[BLYP] ZrLa2N3 (space group No. 164): volume = 16.5 Å³/atom
[PET-OMat-S (machine-learned potential)] Bi2O2Se (space group I4/mmm): volume = 19.1 Å³/atom [experiment: volume = 18.49 Å³/atom (diffraction)]
[MS-PBEl] InTi2 (space group No. 63), -2.25% isotropic strain within the (001) plane: volume = 17.8 Å³/atom
[HSE06] Al3CuPt2 (space group No. 123): volume = 14.1 Å³/atom
[LDA] Pd5YTe (space group No. 123): volume = 17.4 Å³/atom
[PBEsol] BiMg2K3O6 (space group No. 12): volume = 13.6 Å³/atom
[MACE-MPA-0 (machine-learned potential)] TiHfP (space group No. 129): volume = 16.0 Å³/atom
[PBEsol] tin dioxide (space group No. 14): volume = 11.9 Å³/atom [experiment: SnO2 (P42/mnm): volume = 11.91 Å³/atom (diffraction)]